Ba2B4Se13 (P21/c): theory against experiment

Volume. Calculations give 25.47 Å³/atom with r2SCAN and 25.74 Å³/atom with HSE06. In the lab it is 24.36 Å³/atom (diffraction).